With MACE-MPA-0 (machine-learned potential), we obtain for Sb substituting for Te (next to 6 Ge) in Sc2Ge2Te5 (space group P-3m1) (1 in 20) (remark: doubtful: it includes the strain energy of another functional's geometry) a substitution energy of 0.6 eV.

Calculations on B20 MnSi with DFT (r2SCAN) yield a magnetic moment of 1.0 Bohr magnetons per atom. When it is measured, the saturation moment per atom is 0.2 μB (cubic B20, single crystal, SQUID magnetometry).